α-rhodium(III) oxide
functional: HSE06
computed energy band gap: 2.39 eV
measured: band gap = 1.4 eV (I)

TiS2 (space group I-42d), (110) surface, 7.6 Å film
functional: HSE06
remark: doubtful: the cells may differ in a second way, such as a distortion that only some of them made, so their differences needn't come from the stated change
computed energy band gap: 1.85 eV
measured: bulk TiS2 (C6 (CdI2 type), P-3m1): optical gap = 0.7 eV (298 K, near-stoichiometric, slightly Ti-rich)

AlGa2Sb3 (space group Imm2)
functional: RPBE
computed energy band gap: 0.67 eV

sodium lanthanum titanate (NaLaTi2O6) (space group P4/mmm)
functional: HSE03
computed energy band gap: 3.23 eV

lead(II) sulfide (PbS), (001) film, thickness ≈ 12 Å
functional: LDA
computed energy band gap: 1.09 eV

β-GaAlO3 (space group C2/m), (100) surface, 11.8 Å film
functional: PBE
computed energy band gap: 2.96 eV
measured: GaAlO3 (alloy, R-3c): band gap = 6.45 eV (film, XPS energy-loss onset)

InTe (space group Fm-3m), (110) surface, 13.1 Å film
functional: PBEsol
computed energy band gap: 0.00 eV
measured: bulk InTe (I4/mcm): band gap = 0.22 eV (polycrystal, optical absorption)

AlGaIn2Sb4 (space group P3m1)
functional: r2SCAN
computed energy band gap: 0.00 eV

tungsten (W), (110) surface plane, thickness t = 6.7 Å
functional: rev-vdW-DF2
computed energy band gap: 0.00 eV
measured: bulk W (Im-3m): band gap = 0 eV (a metal, no gap)

Zn6Te3S2Se (space group P-4m2)
functional: LDA
computed energy band gap: 0.88 eV

rutile tin dioxide (space group P4_2/mnm)
functional: revPBE
computed energy band gap: 1.04 eV
measured: band gap = 3.59 eV (rutile)

Al2Ga2Sc3LuO12 (space group R3)
functional: PBE0
computed energy band gap: 6.81 eV

MgLa3, (111) film, thickness ≈ 9 Å
functional: PBEsol
computed energy band gap: 0.00 eV

Al3In2As2P3 (space group Cm)
functional: r2SCAN
computed energy band gap: 1.37 eV

GeBiSbTe4 (space group R3m)
functional: HSE06
computed energy band gap: 0.42 eV
measured: GeBiSbTe4 (trigonal, R-3m): band gap = 0.2 eV

GaInSTe (100) surface (space group Pmn2_1), thickness t = 8.2 Å
functional: PBE
computed energy band gap: 0.50 eV

MgNa2SeS (space group I2_12_12_1)
functional: GW (G0W0 from PBE)
computed energy band gap: 4.13 eV

Sn2S3Se (space group Pm)
functional: HSE06@PBE
computed energy band gap: 1.36 eV

FeMgO2 (11-20) surface (space group R-3m), thickness t = 8.9 Å
functional: PBEsol
computed energy band gap: 0.00 eV

Sc3InN4 (space group Pm-3m)
functional: LAK
computed energy band gap: 1.07 eV

rock-salt potassium fluoride (001) surface, thickness t = 21.3 Å
functional: HSE06
computed energy band gap: 6.74 eV
measured: bulk KF (rocksalt, Fm-3m): band gap = 10.9 eV (80 K, direct, Γ15(3/2)-Γ1 interband threshold, optical absorption)

K3CsI2Br2 (space group I4/mmm)
functional: PBE0@PBE
computed energy band gap: 5.49 eV

CdCaI4 (space group P2/m)
functional: HSEsol
computed energy band gap: 3.18 eV

AlGaAsP (space group I2_12_12_1)
functional: PBEsol
computed energy band gap: 1.33 eV